Computed values

GGA-PBEsol run on 2H-copper(I) aluminate (P6_3/mmc) finished: volume = 9.9 A^3/atom [experiment: volume 9.99 Å³/atom (diffraction)]
r²SCAN run on Co32Ge8Si24H (Cm), NSP calculation finished: volume = 11.6 A^3/atom
r²SCAN run on Pd5Al6 (Immm) finished: volume = 14.9 A^3/atom
r²SCAN run on Li3AgZn (P2_1/m) finished: volume = 15.7 A^3/atom
r²SCAN+rVV10 run on ternary skutterudite Rh2Ge3Se3 finished: volume = 19.6 A^3/atom
r²SCAN run on Fe53Rh (R32) finished: volume = 12.2 A^3/atom
r²SCAN run on NaRe3As2 (C2/m) finished: volume = 18.5 A^3/atom
rev-vdW-DF2 run on NdIrCl (R-3m) finished: volume = 25.5 A^3/atom